Calculated properties

- orthorhombic Ga2SrB2O7 in Cmcm: PBEsol, at 300 K with vibrations volume at 300 K with vibrations by PBEsol 11.72 Å³ per atom [experiment: volume 11.67 Å³/atom (diffraction)]